First-principles data

| Formula | Symmetry | Case | measured | Method | V/N [Å³ per atom] |
|---|---|---|---|---|---|
| ZrTe2 | R-3m | - | - | r²SCAN+rVV10 | 32.2 |
| SrAl4S7 | C2/c | uniaxial strain ε = -1% along [010] | - | r²SCAN | 24.3 |
| AuCd2InSe4 | Cm | - | - | PBEsol | 27.5 |
| AlN | F-43m | +1.5% biaxial strain in the (001) plane | unstrained AlN (P63mc): volume 10.43 Å³/atom (diffraction) | r²SCAN | 10.5 |
| CuPt-ordered In2PAs | R3m | - | - | PET-OMat-S (machine-learned potential) | 28.0 |
| LuRu2B2 | I4/mmm | - | - | PBEsol | 13.5 |
| Rh3PtAl4 | Pmmm | - | - | r²SCAN | 13.5 |
| CdY3C | Pm-3m | - | - | PBEsol | 23.1 |